Computed values

We ran hybrid DFT (HSE06) on CuSnY (#186) and found that its calculated band gap is 0.0 eV.

We ran LC-ωPBE+SOC on Al7As2P2Sb3 (#119) and found that its calculated band gap is 5.5 eV.

We ran v2-sregTM on Ba2Bi2O2S3 (#12) ((100) in-plane biaxial strain of -2.25%) and found that its calculated band gap is 1.9 eV.

When AlO4V (#216) is calculated with DFT-LDA, the calculated band gap is 3.4 eV.

When In2Ga2BAs5 (I-4m2) is calculated with DFT-LDA, the calculated band gap is 0.0 eV.

We ran DD-PBE0 on BaMg5P4 (P-3m1) and found that its calculated band gap is 1.5 eV.

We ran sX-LDA on BaMg2Sb4Sr3 (#8) and found that its calculated band gap is 1.1 eV.

We ran r2SCANh on rock salt BaO and found that its calculated band gap is 3.1 eV. Measurements on it find a band gap of 4.0 eV (rocksalt).

We ran GW (G0W0@PBEsol) on AuS2Y (#166) and found that its calculated band gap is 2.8 eV.

When Cl3GeH4N (#146) is calculated with r2SCAN+D3(BJ), the calculated band gap is 2.9 eV.

We ran PBE0+SOC on CaINSr (#164) and found that its calculated band gap is 3.7 eV.

When Sr4ZnCdAs4 (Cm) is calculated with PBEsol0, the calculated band gap is 1.8 eV.

When MoSe2Te2Zr (#10) is calculated with r2SCAN+rVV10, the calculated band gap is 0.0 eV.

We ran TASK on O4PtSr2 (#65) (at the lattice parameters of Ca2PtO4) and found that its calculated band gap is 1.3 eV.

We ran hybrid DFT (HSE06) on CaLuOP (#166) and found that its calculated band gap is 2.4 eV.

We ran WC on NTa2Ti (#129) and found that its calculated band gap is 0.0 eV.

When HfMoNiTi (#99) is calculated with rSCAN, the calculated band gap is 0.0 eV.

We ran hybrid DFT (HSE06) on Pb5S2Se3 (I4/mmm) (+3% biaxial strain in the (001) plane, other dimensions held) and found that its calculated band gap is 1.0 eV.

We ran hybrid DFT (HSE06) on CaO6V2 (#12) and found that its calculated band gap is 4.5 eV.

We ran DFT (r2SCAN) on wurtzite MgS (P63mc) and found that its calculated band gap is 4.2 eV.

When ε-InSe (pressurized to 2 GPa) is calculated with r2SCAN+D4, the calculated band gap is 0.8 eV. When InSe (P-6m2) at ambient pressure is measured, the band gap is 1.31 eV (4 K, near-band-edge photoluminescence peak).

We ran SG4 on Ga2In3N5 (#160) and found that its calculated band gap is 0.0 eV.

When Ca2Pt3Ru (#166) is calculated with hybrid DFT (HSE06), the calculated band gap is 0.0 eV.

We ran hybrid DFT (HSE06) on Ca3Ga2O6 (#139) (pressurized to 6 GPa) and found that its calculated band gap is 3.5 eV.

When Hg4Mg2SSe5 (#8) ((100) in-plane biaxial strain of -0.75%) is calculated with hybrid DFT (HSE06), the calculated band gap is 1.2 eV.

When Rb2NaAsCl6 (Fm-3m) is calculated with hybrid DFT (HSE06), the calculated band gap is 4.0 eV.

When Al7As5Bi3In (#160) (at the lattice parameters of InAl7As5Sb3) is calculated with hybrid DFT (HSE06), the calculated band gap is 0.6 eV.

When AgAl2IO3 (#8) is calculated with hybrid DFT (HSE06) (remark: doubtful), the calculated band gap is 0.3 eV.

When InLuZn (#189) (at the lattice parameters of MgLuZn) is calculated with hybrid DFT (HSE06), the calculated band gap is 0.0 eV.

We ran WC on AuSn2 (#140) and found that its calculated band gap is 0.0 eV. Experiment gives AuSn2 (Pbca) a band gap of 0 eV (a metal, no gap).

When Ni8Pd (#139) is calculated with r2SCAN+rVV10, the calculated band gap is 0.0 eV.

We ran hybrid DFT (HSE06) on SnO (P63mc) and found that its calculated band gap is 1.8 eV. Experiment gives SnO (P4/nmm) a band gap of 0.7 eV.